Simulation summary

As measured, Cs2KYF6 (Fm-3m) has a volume of 21.06 Å³/atom (diffraction). HSE06 gives Cs2KYF6 [Fm-3m] a volume per atom of 22 Å³/atom.
Measurements on BaGaSiH (P3m1) find a volume of 21.11 Å³/atom (diffraction). r2SCAN+D3 gives trigonal BaGaSiH [P-3m1] a volume per atom of 20 Å³/atom.
r2SCAN predicts that monoclinic Nd₂Os₃B₅ [C2] has a volume per atom of 14 Å³/atom.
r2SCAN gives CsSbAsF7 [P-1] a volume per atom of 19 Å³/atom.
r2SCAN+rVV10 gives monoclinic Li₂Si₅O₁₁ [C2] a volume per atom of 13 Å³/atom.
r2SCAN+rVV10 predicts that monoclinic Na₄Zr₃S₁₄ [C2/c] has a volume per atom of 24 Å³/atom.
r2SCAN+D4 gives monoclinic Bi₂HgO₄ [C2/m] a volume per atom of 17 Å³/atom.
As measured, CuAuZn2 (Fm-3m) has a volume of 14.26 Å³/atom (diffraction). r2SCAN predicts that Heusler CuAuZn2 [Fm-3m] has a volume per atom of 14 Å³/atom.
r2SCAN predicts that Li3Mg3GaPb2 [P-62m] has a volume per atom of 21 Å³/atom.
r2SCAN+rVV10 gives trigonal Hg₃As₄O₁₂ [P-31m] a volume per atom of 14 Å³/atom.
r2SCAN gives SrRh6SiSb3 [P-6m2] a volume per atom of 17 Å³/atom.
Experiment gives RbSr(CO3)F (P-6m2) a volume of 16.65 Å³/atom (293 K, diffraction). PBE predicts that hexagonal RbSr(CO₃)F [P-6m2] has a volume per atom of 17 Å³/atom.
r2SCAN predicts that chalcopyrite-type zinc tin antimonide has a volume per atom of 32 Å³/atom.
r2SCAN+rVV10 gives tetragonal Ca₆Tl₅F₂ [I4/mmm] a volume per atom of 25 Å³/atom.
r2SCAN gives TiNbC2 [P63/mmc] a volume per atom of 11 Å³/atom.
PBEsol gives hexagonal Ba₃IrN₃ [P6₃/m] a volume per atom of 22 Å³/atom.